Calculations on GaNi₃V₂ (Cmmm) with r²SCAN yield a number of electrons in occupied 3d states per V atom of 3.9, an EF-referenced center of mass of the occupied V 3d partial DOS of -2.16 eV, a number of electrons in occupied 3d states per Ni atom of 8.8, an EF-referenced center of mass of the occupied Ni 3d partial DOS of -2.50 eV, a number of electrons in occupied 4s states per Ga atom of 1.3 and an EF-referenced center of mass of the occupied Ga 4s partial DOS of -7.44 eV.

Calculations on Ga₅Pt₃Mg₂ (Cmc2₁) with r²SCAN yield a worst-axis ρ0λ of 23.0 ×10⁻¹⁶ Ω m².

Calculations on In₉Ir₄Sc₁₁ (Cmmm) with r²SCAN yield an average Bader charge of Sc of 1.47 e, an average Bader charge of Ir of -2.00 e and an average Bader charge of In of -0.90 e.

With r²SCAN, we obtain for Nb₅As₃ (Pnma) a cell volume per atom of 17.1 Å³/atom. Experiment gives it a volume of 16.90 Å³/atom (diffraction).